compound & space group & case & method & atomic volume [Å^3/atom] & measured \\
\hline
ordered AlAs0.5Sb0.5 & P-4m2, No. 115 & at 1 GPa & PBEsol & 25.6 & - \\
AlInScN3 & P3m1, No. 156 & +1% uniaxial strain along [0001] & LDA & 10.5 & - \\
CsCl-type TiRu & - & - & PBE & 14.6 & volume 14.42 Å³/atom (diffraction) \\
B11 ZrAg & P4/nmm & - & PBEsol & 19.4 & volume 19.85 Å³/atom (diffraction) \\
half-Heusler PdTiGe & - & - & rSCAN & 17.2 & PdTiGe (P-62m): volume 15.52 Å³/atom (293 K, diffraction) \\
fluorite calcium fluoride & - & - & PET-OMat-S (machine-learned potential) & 14.0 & volume 13.58 Å³/atom (diffraction) \\
TiSiC2 & P-4m2 & - & LDA & 11.4 & - \\
hexagonal Na3Sb & P63/mmc & -1% biaxial strain in the (0001) plane & r2SCAN & 28.5 & unstrained Na3Sb (P63/mmc): volume 29.48 Å³/atom (diffraction) \\
dizirconium silicide & I4/mcm, No. 140 & - & PBEsol & 18.8 & volume 19.29 Å³/atom (diffraction) \\
Rh2CaSi2 & I4/mmm, No. 139 & - & PBEsol & 16.3 & - \\
Ta & Im-3m & at 3 GPa & MACE-MPA-0 (machine-learned potential) & 18.0 & Ta (Im-3m) at ambient pressure: volume 18.06 Å³/atom (diffraction) \\
GaScPAs & R3m, No. 160 & - & PET-OMAD-S (machine-learned potential) & 24.1 & - \\
GaBNP & P3m1, No. 156 & +1.5% biaxial strain in the (0001) plane & r2SCAN & 12.1 & - \\
ZnHg2Te3 & I-4m2, No. 119 & - & PET-OMAD-S (machine-learned potential) & 32.3 & - \\
zinc-blende ZnS & - & +1% biaxial strain in the (001) plane & PBEsol & 19.4 & unstrained ZnS (F-43m): volume 19.84 Å³/atom (diffraction) \\
PtCu2W & P4/mmm, No. 123 & - & PBE & 14.1 & - \\
zinc-blende Si0.5Ge0.5 & F-43m, No. 216 & +0.5% biaxial strain in the (001) plane & GFN1-xTB (tight binding) & 23.3 & - \\
rock-salt scandium monosulfide & - & at 5 GPa & TPSS & 16.9 & ScS (Fm-3m) at ambient pressure: volume 17.23 Å³/atom (diffraction) \\
cubic aluminum antimonide & - & +1.5% uniaxial strain along [111] & PBEsol & 29.4 & unstrained AlSb (F-43m): volume 28.86 Å³/atom (diffraction) \\
phi-AgIn2 & I4/mcm & - & PET-MAD-S 1.6 (machine-learned potential) & 22.5 & volume 22.17 Å³/atom (diffraction) \\
CsCl-type CdLa & - & - & PBEsol & 28.8 & volume 29.89 Å³/atom (diffraction) \\
CuIr & P-6m2, No. 187 & - & PBE & 13.6 & - \\
hexagonal titanium diboride & - & at 3 GPa & PBE & 8.5 & TiB2 (P6/mmm) at ambient pressure: volume 8.55 Å³/atom (diffraction) \\
BiAg2Mg2Sb & P-4m2, No. 115 & - & LDA & 22.6 & - \\
ordered Sn0.25Si0.75 & P3m1, No. 156 & -0.8% biaxial strain in the (0001) plane & PET-OMat-S (machine-learned potential) & 23.6 & - \\
fluorite-type LuH2 & Fm-3m & - & vdW-DF-cx & 10.2 & volume 10.62 Å³/atom (diffraction) \\
ordered SnTe0.5Se0.5 & P4/mmm, No. 123 & - & PBEsol & 28.7 & - \\
germanium-I & - & at 2 GPa & LDA & 22.2 & Ge (Fd-3m) at ambient pressure: volume 22.63 Å³/atom (diffraction) \\
Ti4FeRe3 & Im-3m & - & PET-OMAD-S (machine-learned potential) & 14.2 & - \\
wurtzite CdS & P63mc & - & LDA & 24.4 & volume 25.12 Å³/atom (diffraction) \\
Co6MoTi & P-6m2, No. 187 & - & SevenNet-l3i5 (machine-learned potential) & 11.5 & - \\
fluorite-type PtGa2 & Fm-3m & at 4 GPa & PBEsol & 16.8 & PtGa2 (Fm-3m) at ambient pressure: volume 17.21 Å³/atom (diffraction) \\